Computed values

Within DFT (PBE), FeRuCo3Ni3 (P-4m2) is found to have a lattice constant a of 3.600 Å, a lattice constant c of 7.051 Å, a density of 9.262 g/cm³, a mean distance to the nearest neighbour of 2.505 Å, a shortest distance from Ru to its first shell of neighbours of 2.534 Å and a longest distance from Ru to its first shell of neighbours of 2.549 Å.
Within DFT (PBEsol), franklinite (Fe2ZnO4) (spins alternating (001) planes) is found to have a volume of 9 Å³ per atom. In the lab, Fe2ZnO4 (Fd-3m) shows a volume of 10.74 Å³/atom (diffraction).
BaTiO3 (Amm2) was studied in GW (G0W0 from PBE), where its theoretical band gap equals 3.7 eV. In experiments on BaTiO3 (tetragonal, P4mm), the band gap is 3.3 eV.
Within rev-vdW-DF2, CrZn3Tl2Se4 (P-4m2) (on the lattice of CrCo3Tl2Se4) is found to have a magnetic moment of 0.3 μB per atom.
Within DFT-LDA, AlIn2P2Sb (I-4m2, tetragonal) is found to have a volume of 26 Å³ per atom.
Within DFT (PBEsol), In2Ga2SbBi3 (Pm, monoclinic) is found to have a formation energy of 0.0 eV per atom.
Within optB86b-vdW, ordered Ge0.125Si0.875 (Amm2, orthorhombic) (+1% biaxial strain in the (100) plane, other dimensions held) is found to have an electron effective mass of 0.31 electron masses.
Within PET-OMAD-S (machine-learned potential), Sn3N4 (P31c, trigonal) is found to have a volume of 17 Å³ per atom.
Within GFN1-xTB (tight binding), InGa3O6 (R-3) (R-3 order with 12% unlike pairs) is found to have a volume of 11 Å³ per atom.
Within SCAN, CoW (P-6m2, hexagonal) is found to have a magnetic moment of 0.5 μB per atom.
chalcopyrite AgGaSe2 (I-42d) was studied in DFT (PBE) (remark: doubtful: the gap is so narrow that the bands may be inverted), where its electron effective mass equals 0.04 electron masses.
ordered Ba0.5Sr0.5ZrO3 (Fm-3m, cubic) was studied in DFT (r2SCAN), where its volume equals 15 Å³ per atom.